Simulation summary

## WO3 (space group Pbcm), V substituting for W, 1 in 8
HSE results
remark: doubtful
total magnetic moment per cell: 0.500 Bohr magnetons
maximum local spin moment: 0.092 Bohr magnetons

## wakefieldite (YVO4), Ga at the vanadium position, site fraction 1/8
BEEF-vdW results
theoretical max. energy gap near EF: 2.729 eV
theoretical HOMO-LUMO gap: 0.000 eV
experimental value: undoped YVO4 (zircon, I41/amd): band gap 3.8 eV (single crystal, optical absorption and reflectance)

## Sr3Hf3HO8 (space group P1, triclinic), pair in the close arrangement
GGA-PBEsol results
remark: doubtful: the cells may differ in a second way, such as a distortion that only some of them made, so their differences needn't come from the stated change
defect pairing energy (negative when pairing is favourable): -0.865 eV

## ordered Mg0.25Hg0.75Te (space group Pmn2_1, orthorhombic), neutral Mg vacancy defect, pure-element reservoirs, 32-atom supercell
r²SCAN results
formation enthalpy: 3.4 eV

## Rb2NaRhCl6 (space group P-3m1, trigonal)
PET-OMat-S (machine-learned potential) results
c44: 0.86 GPa
Poisson's ratio from the Hill-averaged bulk and shear moduli: 0.324
longitudinal wave speed cL in a polycrystal: 2.101 km s⁻¹
polycrystalline shear wave velocity: 1.072 km s⁻¹
Debye temperature from elastic constants: 114.8 K

## MgY3N (space group R-3c), (10-10) surface, 7.9 Å film
GGA-PBEsol results
density of states within about 0.2 eV of the Fermi energy: 0.979 states/eV per atom

## Fe2Co3Pt4 (space group C2/m, monoclinic)
EAM (force field) results
average volume per atom: 13 Å^3/atom

## GeSi8C (11-20) (space group R3m, rhombohedral), t_film = 5.6 Å
HSE results
density of states within about 0.2 eV of the Fermi energy: 0.153 states/eV per atom

## ZrNbMn2 (space group P4/mmm, tetragonal)
r²SCAN results
remark: doubtful: it includes the strain energy of another functional's geometry
enthalpy of formation: 0.1 eV per atom

## MgYAl4 (100) (space group Immm, orthorhombic), t_film = 11.2 Å
HSE results
density of states within about 0.2 eV of the Fermi energy: 0.399 states/eV per atom

## CoAgCu3 (space group R3m, rhombohedral), neutral Cu vacancy defect (next to 3 Ag and 9 Cu), pure-element reservoirs, 35-atom supercell
GGA-PBEsol results
formation enthalpy: 1.1 eV

## PtTa2Se6 (space group C2/m, monoclinic)
r²SCAN results
remark: doubtful: it includes the strain energy of another functional's geometry
enthalpy of formation: -0.8 eV per atom

## Cs2NpBr6 (111) (space group Fm-3m, cubic), t_film = 12.7 Å
HSE results
theoretical energy band gap: 3.3 eV

## BiF3 (100) (space group Cmcm, orthorhombic), t_film = 9.5 Å
r²SCAN results
surface energy: 0.5 J/m2

## ScVFe2 (space group P4/mmm, tetragonal)
r2SCAN+rVV10 results
remark: doubtful
⟨vF⟩: 1.924 10⁵ m/s

## Mg3GaAlN4 (space group Cc, monoclinic), neutral Ga antisite on the Al site, 36-site supercell
GGA-PBEsol results
theoretical max. energy gap near EF: 1.976 eV
theoretical HOMO-LUMO gap: 1.976 eV